With LDA, we obtain for the indium gallium nitride InGaN$_{2}$ in P3m1 (+1% isotropic strain within the (10$\bar{1}$0) plane) a cell volume per atom of 13.3 Å³/atom.
Calculations on Sm2Ni2Cd in P4/mbm with PBE yield a cell volume per atom of 20.9 Å³/atom.
With PBEsol, we obtain for SnWO5 in I4mm (at 10 GPa) a cell volume per atom of 17.1 Å³/atom.
Calculations on WSSe in P3m1 (+1.6% isotropic strain within the (0001) plane) with GFN1-xTB (tight binding) yield a cell volume per atom of 18.3 Å³/atom.
With PET-OMat-S (machine-learned potential), we obtain for the calcium manganese oxide Ca$_{3}$Mn$_{2}$O$_{7}$ in Cmc2$_{1}$ (+3% [001] uniaxial strain) a cell volume per atom of 11.8 Å³/atom. In the lab, unstrained Ca3Mn2O7 (Cmc21) shows a volume of 11.10 Å³/atom (298 K, diffraction).
With LDA, we obtain for CuPdNiGa in F-43m (at 5 GPa) a cell volume per atom of 11.8 Å³/atom.
Calculations on the scandium aluminum nitride ScAlN$_{2}$ in R$\bar{3}$m with PW91 yield a cell volume per atom of 10.0 Å³/atom.
Calculations on B2 CdAg with PBEsol yield a cell volume per atom of 18.2 Å³/atom. Experimentally, it has a volume of 18.46 Å³/atom (diffraction).
With PBEsol, we obtain for GeSc$_{2}$Te$_{4}$ in I$\bar{4}$m2 (+2.4% isotropic strain within the (001) plane) a cell volume per atom of 29.2 Å³/atom.
With PET-OMAD-S (machine-learned potential), we obtain for In$_{4}$P$_{3}$As in I$\bar{4}$2m a cell volume per atom of 26.1 Å³/atom.
Calculations on delta-Pd2Al3 in P-3m1 with r2SCAN yield a cell volume per atom of 15.9 Å³/atom.
With SevenNet-l3i5 (machine-learned potential), we obtain for Sn$_{2}$Ge$_{3}$Si$_{7}$ in Cm a cell volume per atom of 23.4 Å³/atom.
With SevenNet-l3i5 (machine-learned potential), we obtain for the hafnium vanadium nitride HfV$_{2}$N$_{3}$ in P$\bar{3}$m1 a cell volume per atom of 9.5 Å³/atom.
Calculations on CuInAsCl in R3m with LDA yield a cell volume per atom of 19.1 Å³/atom.
With LDA, we obtain for ZnSiSb$_{2}$ in P3m1 (+3.6% [0001] uniaxial strain) a cell volume per atom of 27.6 Å³/atom.
Calculations on beta-titanium (P = 2 GPa) with PET-MAD-S 1.6 (machine-learned potential) yield a cell volume per atom of 17.0 Å³/atom. In experiments on Ti (Im-3m) at ambient pressure, the volume is 17.68 Å³/atom (298 K, diffraction).